1. ordered Sn<sub>0.5</sub>Ge<sub>0.5</sub>O [P4/nmm, tetragonal]: DFT-LDA (remark: without LO-TO splitting) top optical phonon 550 cm-1
2. AuAg2Cd [P3m1]: PET-OMat-S (machine-learned potential) (remark: without LO-TO splitting) top optical phonon 153 cm-1
3. NbVTiN<sub>3</sub> [P3m1, trigonal]: PET-OMat-S (machine-learned potential) (remark: without LO-TO splitting) top optical phonon 568 cm-1
4. ZrGeO<sub>4</sub> [Cmmm, orthorhombic]: r2SCAN meta-GGA (remark: without LO-TO splitting) top optical phonon 816 cm-1; vs expt.: ZrGeO4 (I41/a): highest zone-centre phonon 802 cm⁻¹ (powder, Raman spectroscopy)
5. Pb<sub>4</sub>HgNi [I422, tetragonal]: DFT (PBEsol) (remark: without LO-TO splitting) top optical phonon 179 cm-1
6. WC-type VC, biaxially strained by -2% in the (0001) plane: r2SCAN meta-GGA (remark: without LO-TO splitting) top optical phonon 518 cm-1
7. ordered InTe<sub>0.5</sub>S<sub>0.5</sub> [Ima2, orthorhombic]: PET-MAD-S 1.6 (machine-learned potential) (remark: without LO-TO splitting) top optical phonon 296 cm-1
8. hexagonal Na<sub>3</sub>P [P6<sub>3</sub>/mmc, hexagonal], fixed Na<sub>3</sub>As cell: DFT (PBEsol) (remark: without LO-TO splitting) top optical phonon 210 cm-1